Simulation summary

Q: What does DD-r2SCANH give for CTe14 (R-3m)?
A: The theoretical min. direct gap is 1.574 eV and the median of the energy distribution of optical transitions is 3.251 eV.

Task: estimate the r2SCAN+D3(BJ) result for CTe2 (Pnma).
Answer: theoretical min. direct gap 1.185 eV

Task: estimate the DFT-HSE06 result for Ac2O4Zn (I4/mmm) (ε_biax = -1% in the (001) plane).
Answer: theoretical min. direct gap 4.341 eV, E(ε) − E(0) 2.530 meV per atom and ⟨σ∥⟩ (tension positive) -2.627 GPa

Task: estimate the HISS result for alpha-lead monoxide (+2.25% shear, axes [100] and [001]).
Answer: theoretical min. direct gap 3.714 eV and reciprocal of the direction-averaged inverse hole effective mass 2.488 m_0
In the lab, unstrained PbO (P4/nmm) shows a smallest direct gap of 2.84 eV (300 K, optical absorption).

Q: What does rev-vdW-DF2 give for Pt3S5Se (R3) (remark: doubtful: the gap is so narrow that the bands may be crossed or inverted)?
A: The theoretical min. direct gap is 0.579 eV.

Task: estimate the DFT-PBEsol result for AlMgTe4Tl (I-4) (cell parameters taken from MgInAlTe4).
Answer: theoretical min. direct gap 0.549 eV

Q: What does TM give for Br2Cl2Cs2F2Ge (Fmmm)?
A: The theoretical min. direct gap is 2.905 eV.

Task: estimate the DFT-r2SCAN result for Pb3Be3S2Se4 (Cm).
Answer: theoretical min. direct gap 1.709 eV